Computed values

Co5H3 in C2/m | PBE | volume per atom: 7 Å3/atom
Rh4B3 in Pnma | r²SCAN | volume per atom: 11 Å3/atom
CuCl3 in R-3 | r2SCAN+rVV10 | volume per atom: 22 Å3/atom
beta-erbium disilicate | r²SCAN | volume per atom: 13 Å3/atom; vs experiment: Er2Si2O7 (P21/c): volume = 12.69 Å³/atom (diffraction)
Ba2TaO3N in Cmcm | r²SCAN | volume per atom: 16 Å3/atom
Mn2V3O8 in Cm | r2SCAN+U | volume per atom: 12 Å3/atom
TlSbBr4 in P2/c | PBE | volume per atom: 40 Å3/atom
IrSCl3 in Cm | r2SCAN+rVV10 | volume per atom: 23 Å3/atom
MnRhCuSb in F-43m | r²SCAN | volume per atom: 15 Å3/atom
K2SbAs3Te2 in P21/m | r2SCAN+rVV10 | volume per atom: 33 Å3/atom
LaPdAuInSn in P4/nmm | r²SCAN | volume per atom: 23 Å3/atom
Na3Cu(PO4)2 in C2/m | r²SCAN | volume per atom: 11 Å3/atom
FeHPO4·H2O in P21 | r2SCAN+U | volume per atom: 11 Å3/atom
NiPtO3 in R-3 | r²SCAN | volume per atom: 10 Å3/atom
CuRuO2 in R-3m | r²SCAN | volume per atom: 11 Å3/atom
C3S2Cl4 in P-1 | r2SCAN+D4 | volume per atom: 22 Å3/atom